{"formula": "alpha-strontium metasilicate", "sg": "C2/c, monoclinic", "experiment": "formation enthalpy = -1633.9 kJ/mol (298 K)", "xc": "HSEsol", "formation energy from the elements [eV atom⁻¹]": -3.21}
{"formula": "zirconium dodecaboride", "sg": "Fm-3m, cubic", "xc": "r²SCAN+rVV10", "E_coh [eV atom⁻¹]": 6.51}
{"formula": "fergusonite lanthanum niobate", "experiment": "static permittivity = 20 (ceramic, at microwave frequency)", "xc": "r²SCANh", "low-frequency dielectric constant": 23.4}
{"formula": "rocksalt strontium sulfide", "experiment": "formation enthalpy = -108.3 kcal/mol, or -2.348 eV/atom (298 K)", "xc": "BEEF-vdW, with its ensemble's spread", "formation energy from the elements [eV atom⁻¹]": -2.26}
{"formula": "hawleyite (cadmium sulfide)", "experiment": "CdS (P63mc): bulk modulus = 64.3 GPa", "xc": "BEEF-vdW", "bulk modulus K [GPa]": 50}
{"formula": "aluminum chloride", "sg": "C2/m, monoclinic", "experiment": "a = 5.914, b = 10.234, c = 6.148 Å (diffraction structure refinement, on the paper's own axes)", "xc": "r²SCAN+D4", "length of lattice vector a [Å]": 5.935, "cell parameter along the b axis [Å]": 10.273, "lattice parameter c [Å]": 6.181, "unit cell parameter beta [deg]": 108.19}
{"formula": "KY(TeO3)2", "sg": "Pnma", "experiment": "volume = 17.39 Å³/atom (298 K, diffraction)", "xc": "DFT (PBE)", "volume [Å³ per atom]": 18.8}
{"formula": "rock-salt SrSe", "sg": "Fm-3m", "case": "on the r2SCAN+rVV10 structure", "experiment": "optical gap = 3.73 eV (NaCl type, 300 K, absorption edge)", "xc": "G0W0 and the Bethe-Salpeter equation, for the lowest exciton, which may be dark or indirect", "remark": "estimated for the indirect exciton, with the direct one at 4.38 eV", "calculated opt. band gap [eV]": 3.74}